Calculated properties

We ran DFT (PBE) on monoclinic Cu7In3 in C2 (+1% uniaxial deformation along [010]) and found that its a is 9.319 Å, its b-axis lattice constant is 4.847 Å, its unit cell dimension c is 7.299 Å, its theoretical density is 8.690 g/cm3, its average distance from each atom to its closest neighbor is 2.650 Å and its shortest In nearest-neighbour distance is 2.674 Å.
When monoclinic NbWSi4 in P21/m (biaxially strained by +1.2% in the (001) plane) is calculated with DFT (PBEsol), the a is 4.653 Å, the b-axis lattice constant is 4.624 Å, the unit cell dimension c is 7.905 Å, the theoretical density is 7.597 g/cm3, the average distance from each atom to its closest neighbor is 2.622 Å and the shortest W nearest-neighbour distance is 2.616 Å.
When hexagonal LiMg7 in P-6m2 (biaxially strained by -0.5% in the (0001) plane) is calculated with DFT (PBEsol), the a is 6.310 Å, the unit cell dimension c is 5.071 Å, the theoretical density is 1.682 g/cm3, the average distance from each atom to its closest neighbor is 3.116 Å, the shortest Li nearest-neighbour distance is 3.109 Å and the d_max from Li to its first coordination shell is 3.155 Å.
We ran DFT (PBEsol) on FePtNi2 in P2/m (+0.75% biaxial strain in the (010) plane) and found that its a is 5.182 Å, its b-axis lattice constant is 3.590 Å, its unit cell dimension c is 8.138 Å, its theoretical density is 12.70 g/cm3, its average distance from each atom to its closest neighbor is 2.486 Å and its shortest Ni nearest-neighbour distance is 2.438 Å.
We ran r2SCAN meta-GGA on monoclinic Ge5Si11 in Pm (biaxially strained by +1% in the (010) plane) and found that its a is 6.778 Å, its b-axis lattice constant is 3.863 Å, its unit cell dimension c is 12.95 Å, its theoretical density is 3.291 g/cm3, its average distance from each atom to its closest neighbor is 2.379 Å and its shortest Ge nearest-neighbour distance is 2.391 Å.
We ran PBE+D3(BJ) on rhombohedral BiSb3Te6 in R3m and found that its a is 4.300 Å, its unit cell dimension c is 59.93 Å, its theoretical density is 6.954 g/cm3, its average distance from each atom to its closest neighbor is 3.049 Å, its shortest Bi nearest-neighbour distance is 3.060 Å and its d_max from Bi to its first coordination shell is 3.230 Å.
We ran DFT (PBE) on trigonal Ti2CrN3 in P-3m1 (+3% uniaxial deformation along [0001]) and found that its a is 2.979 Å, its unit cell dimension c is 7.397 Å, its theoretical density is 5.543 g/cm3, its average distance from each atom to its closest neighbor is 2.107 Å, its shortest Ti nearest-neighbour distance is 2.126 Å and its d_max from Ti to its first coordination shell is 2.135 Å.
When monoclinic PbCd5S2Se4 in Cm (-1.5% uniaxial deformation along [010]) is calculated with r2SCAN meta-GGA, the a is 19.05 Å, the b-axis lattice constant is 4.243 Å, the unit cell dimension c is 8.737 Å, the theoretical density is 5.490 g/cm3, the average distance from each atom to its closest neighbor is 2.615 Å and the shortest Cd nearest-neighbour distance is 2.519 Å.
When ZrTi9Ge6 in Amm2 (at 9 GPa) is calculated with r2SCAN meta-GGA, the a is 5.113 Å, the b-axis lattice constant is 13.12 Å, the unit cell dimension c is 7.380 Å, the theoretical density is 6.423 g/cm3, the average distance from each atom to its closest neighbor is 2.554 Å and the shortest Ge nearest-neighbour distance is 2.530 Å.
We ran DFT (PBEsol) on orthorhombic SrMn2O3 in Cmmm and found that its a is 3.892 Å, its b-axis lattice constant is 11.59 Å, its unit cell dimension c is 3.470 Å, its theoretical density is 5.207 g/cm3 and its average distance from each atom to its closest neighbor is 2.030 Å.
When orthorhombic AgNiPbO4 in Imma is calculated with PBE+U, the a is 6.178 Å, the b-axis lattice constant is 6.794 Å and the unit cell dimension c is 8.985 Å.
We ran DFT (PBE) on monoclinic Bi2RuFeO6 in C2/m and found that its a is 5.826 Å, its b-axis lattice constant is 5.413 Å, its unit cell dimension c is 8.126 Å, its theoretical density is 8.694 g/cm3, its average distance from each atom to its closest neighbor is 2.037 Å and its β (conventional cell) is 90.29 deg.
When Li2Sr2CTe in Pmn21 (+1.6% uniaxial strain along [100]) is calculated with DFT (PBEsol), the a is 4.175 Å, the b-axis lattice constant is 7.501 Å, the unit cell dimension c is 8.369 Å, the theoretical density is 4.165 g/cm3, the average distance from each atom to its closest neighbor is 2.531 Å and the shortest Te nearest-neighbour distance is 2.787 Å.
When triclinic BaSmMn4O7 in P1 is calculated with PBE+U, the a is 6.463 Å, the b-axis lattice constant is 6.485 Å and the unit cell dimension c is 6.492 Å.
When monoclinic MgCd2CoO4 in Cm (-1.5% uniaxial deformation along [001]) is calculated with DFT (PBEsol), the a is 5.870 Å, the b-axis lattice constant is 3.393 Å, the unit cell dimension c is 10.97 Å, the theoretical density is 5.652 g/cm3, the average distance from each atom to its closest neighbor is 2.015 Å and the shortest Cd nearest-neighbour distance is 2.143 Å.
We ran DFT (PBE) on orthorhombic HfTiGe2 in Pmma and found that its a is 7.615 Å, its b-axis lattice constant is 3.834 Å, its unit cell dimension c is 4.831 Å, its theoretical density is 8.749 g/cm3, its average distance from each atom to its closest neighbor is 2.702 Å and its shortest Hf nearest-neighbour distance is 2.702 Å.
When CuGaO2 (R-3m) is measured, the density is 6.034 g/cm³ (X-ray). When 2H delafossite copper(I) gallium oxide is calculated with DFT (PBEsol), the a is 2.971 Å, the unit cell dimension c is 11.41 Å, the theoretical density is 6.297 g/cm3, the average distance from each atom to its closest neighbor is 1.878 Å, the shortest O nearest-neighbour distance is 1.840 Å and the d_max from O to its first coordination shell is 1.991 Å.
When monoclinic In4As2NSb in Pm is calculated with DFT (PBE), the a is 5.983 Å, the b-axis lattice constant is 4.212 Å, the unit cell dimension c is 8.588 Å, the theoretical density is 5.715 g/cm3, the average distance from each atom to its closest neighbor is 2.464 Å and the β (conventional cell) is 90.39 deg.
We ran DFT (PBE) on orthorhombic Nb3Mo2CN4 in Amm2 (biaxially strained by +0.75% in the (001) plane) and found that its a is 2.876 Å, its b-axis lattice constant is 2.961 Å, its unit cell dimension c is 25.32 Å, its theoretical density is 8.297 g/cm3, its average distance from each atom to its closest neighbor is 2.218 Å and its shortest Mo nearest-neighbour distance is 2.199 Å.
When monoclinic GeSi3 in C2 (biaxially strained by -1.5% in the (001) plane) is calculated with DFT (PBEsol), the a is 7.648 Å, the b-axis lattice constant is 6.623 Å, the unit cell dimension c is 7.797 Å, the theoretical density is 3.030 g/cm3, the average distance from each atom to its closest neighbor is 2.344 Å and the shortest Ge nearest-neighbour distance is 2.368 Å.
When rhombohedral SnSi6C7 in R3m is calculated with DFT (PBE), the a is 3.165 Å, the unit cell dimension c is 54.62 Å, the theoretical density is 3.902 g/cm3, the average distance from each atom to its closest neighbor is 1.905 Å, the shortest Si nearest-neighbour distance is 1.849 Å and the d_max from Si to its first coordination shell is 1.932 Å.
In experiments on unstrained NaS (α, Na2O2 type, P-62m), the density is 2.01 g/cm³. In experiments on unstrained NaS (P-62m), a = 7.629, c = 5.394 Å (X-ray rotation and powder photographs). When α-NaS in P-62m (+0.8% biaxial strain in the (0001) plane) is calculated with DFT (PBE), the a is 7.732 Å, the unit cell dimension c is 5.369 Å, the theoretical density is 1.973 g/cm3, the average distance from each atom to its closest neighbor is 2.531 Å, the shortest Na nearest-neighbour distance is 2.877 Å and the d_max from Na to its first coordination shell is 2.969 Å.
We ran PBE+D3(BJ) on Ga2SeTe2 in R-3m and found that its a is 3.969 Å, its unit cell dimension c is 26.64 Å, its theoretical density is 6.490 g/cm3 and its average distance from each atom to its closest neighbor is 2.737 Å.
Experimentally, BaTiO3 (Amm2) has a = 3.99, b = 5.669, c = 5.682 Å (diffraction, on the paper's own axes). Experimentally, BaTiO3 (perovskite, P4mm) at ambient pressure has a density of 6.02 g/cm³. When BaTiO3 in Amm2 (at 5 GPa) is calculated with DFT (PBEsol), the a is 3.932 Å, the b-axis lattice constant is 5.580 Å, the unit cell dimension c is 5.584 Å, the theoretical density is 6.322 g/cm3, the average distance from each atom to its closest neighbor is 2.082 Å and the shortest Ba nearest-neighbour distance is 2.745 Å.